crystal, space group, case, experiment, theory, mean atomic volume [Å³/atom]
TaNbCN, Pmm2, -, -, PBEsol, 10.9
W2GeSi3, Cm, -, -, r2SCAN, 13.8
zirconium tetrachloride (ZrCl4), P2/c, -, volume = 27.82 Å³/atom (diffraction), PBE+D3(BJ), 27.6
Ni3Cu3Sn2, Amm2, -1.5% equibiaxial strain in (001), -, MACE-MPA-0 (machine-learned potential), 13.4
Sc2AlN3, Immm, -1.5% equibiaxial strain in (001), -, LDA, 9.8
CSi11, C2, -, -, LDA, 17.6
Mg3Zn5O8, Pm, -, -, PBE, 12.3
WMo2, P-3m1, under uniaxial strain of -2.4% in the [0001] direction, -, PET-OMAD-S (machine-learned potential), 15.3
Pb2HfTiO6, P4mm, -, -, SevenNet-0 (machine-learned potential), 13.9
In5GaNAs5, Cm, under uniaxial strain of +0.75% in the [001] direction, -, PBEsol, 24.8
In2NAs, P3m1, -1% equibiaxial strain in (10-10), -, PBEsol, 21.1
Sr2ZrSnO6, C2/m, -0.75% equibiaxial strain in (001), -, PBE, 13.9